Calculated properties

Task: estimate the r2SCAN+U+rVV10 result for the (001) face of CuCrO4 [P-1] (remark: may be polar).
Answer: E_surf 1.21 J/m^2

Q: What does DFT-HSE06 give for Sr2GaNbO6 [I4/m]?
A: The computed minimum vertical gap between the valence and conduction bands is 4.96 eV and the computed fundamental gap including spin–orbit effects is 4.92 eV.
In experiments on Sr2GaNbO6 (I4/m), the band gap is 3.8 eV (powder, diffuse reflectance).